Computed values

Mo1 N1 Ti1 (P4/nmm)
functional: LAK
mean density of states in a window of roughly ±0.4 eV centred on EF: 0.521 states/eV per atom

Ti2MnRh2CuGa2 (P-4m2), neutral Mn-on-Rh antisite (8-fold site), 32-atom cell
functional: GGA-PBEsol
mean density of states in a window of roughly ±0.4 eV centred on EF: 0.490 states/eV per atom

Ta2Se (P4/nmm), Sb substituting for Ta (13-fold site), 6.25% Sb
functional: vdW-DF-cx
remark: doubtful: the average over energy may be far from the value at the Fermi level itself, and can even change the other way
mean density of states in a window of roughly ±0.4 eV centred on EF: 0.449 states/eV per atom

Ga1 Se1 Zr1 (P4/nmm), neutral Se(Ga) defect, 24-atom host supercell
functional: GGA-PBEsol
mean density of states in a window of roughly ±0.4 eV centred on EF: 0.326 states/eV per atom

Ni2InO4 (I41/amd), Mn substituting for Ni, 1 in 8
functional: HSE06
remark: doubtful: the cells may be in different spin or electronic states, so their differences needn't come from the stated change
mean density of states in a window of roughly ±0.4 eV centred on EF: 0.002 states/eV per atom

ZrTe (P-6m2), Ca substituting for Zr, 12.5% Ca
functional: r²SCAN
mean density of states in a window of roughly ±0.4 eV centred on EF: 0.542 states/eV per atom

Cu4 Rh1 Sc1 (F-43m), neutral Rh(Cu) defect, 24-atom host supercell
functional: MS-B86bl
mean density of states in a window of roughly ±0.4 eV centred on EF: 0.553 states/eV per atom

SrPt4B (P6/mmm), neutral Pt vacancy (6-fold site), 36-atom cell
functional: GGA-PBEsol
mean density of states in a window of roughly ±0.4 eV centred on EF: 0.483 states/eV per atom

FeCo2Ga (Fm-3m), Zn substituting for Co, 25% Zn
functional: MS-PBEl
mean density of states in a window of roughly ±0.4 eV centred on EF: 0.451 states/eV per atom
DOS spin polarization near EF: -25.10 %
net spin magnetic moment per cell: 9.789 μB
largest local magnetic moment (spin contribution): 2.846 μB

Fe3Ge (Pm-3m)
functional: LDA
mean density of states in a window of roughly ±0.4 eV centred on EF: 1.114 states/eV per atom
DOS spin polarization near EF: -50.62 %
largest local magnetic moment (spin contribution): 2.007 μB
lab value: ordered moment = 2.2 μB (for Fe, by magnetisation measurements)

P1 Pt2 Te3 (P-3m1)
functional: r2SCAN+D3(BJ)-ATM
mean density of states in a window of roughly ±0.4 eV centred on EF: 0.298 states/eV per atom

ZrW4O12 (I4/mmm), Mo substituting for W, 1 in 8
functional: GGA-PBEsol
mean density of states in a window of roughly ±0.4 eV centred on EF: 0.270 states/eV per atom

Co3 Mn1 Ni1 Pt4 (Imm2)
functional: r²SCAN
mean density of states in a window of roughly ±0.4 eV centred on EF: 0.818 states/eV per atom
DOS spin polarization near EF: -42.78 %
largest local magnetic moment (spin contribution): 3.818 μB
energy relative to the composition-weighted average of MnPt4Ni4 and MnPt4Co4 in their I4/mmm forms: -1.154 meV per atom

ordered BaIn0.5Ga3.5 (P-4m2), neutral V(Ga) defect (site 2 of 5), 30-atom host supercell
functional: HSE06
mean density of states in a window of roughly ±0.4 eV centred on EF: 0.243 states/eV per atom

ordered HfTa0.5Nb0.5C2 (R-3m), neutral Ta(Nb) defect, 32-atom host supercell
functional: BEEF-vdW
mean density of states in a window of roughly ±0.4 eV centred on EF: 0.292 states/eV per atom

HfFeCoGa (F-43m), Zn substituting for Ga, 1 in 8
functional: HSE06
mean density of states in a window of roughly ±0.4 eV centred on EF: 0.210 states/eV per atom